Simulation summary

Crystal	Space group	Case	experiment	Functional	Remark	Volume [Å^3/atom]
TaCo2	Fd-3m, cubic	+1.5% equibiaxial strain in (001)	unstrained TaCo2 (Fd-3m): volume = 12.59 Å³/atom (diffraction)	EAM (force field)	-	13.2
In2Hf3N4	P-3m1, trigonal	-	-	r2SCAN meta-GGA	-	13.5
cubic BaTiO3	Pm-3m, cubic	-	volume = 13.61 Å³/atom (diffraction)	r2SCAN meta-GGA	-	12.8
Yb2O2Se	P-3m1, trigonal	at a pressure of 3 GPa	Yb2O2Se (P-3m1) at ambient pressure: volume = 16.41 Å³/atom (diffraction)	r2SCAN meta-GGA	-	15.8
Nb5Se2	I4/mmm, tetragonal	-	-	optB88-vdW	-	19.5
Pb7S5Se2	R-3m, rhombohedral	at a pressure of 2 GPa	-	r2SCAN meta-GGA	-	26.5
MgAl2PbO6	R3, rhombohedral	-	-	DFT (PBEsol)	-	10.1
Mo2Ag2NiAl3	P4mm	-	-	BEEF-vdW	-	15.5
Rb2FeBr5	I4mm, tetragonal	-	-	PET-OMat-S (machine-learned potential)	not the ground state	38.5
Ca3MgTe4O16	C2, monoclinic	-	-	MACE-MPA-0 (machine-learned potential)	-	13.1
RuIrNi2Al4	Pmm2, orthorhombic	-	-	r2SCAN meta-GGA	-	12.6
ordered ScCuGe0.5Si0.5Sb	P-4m2, tetragonal	-	-	WC	-	18.1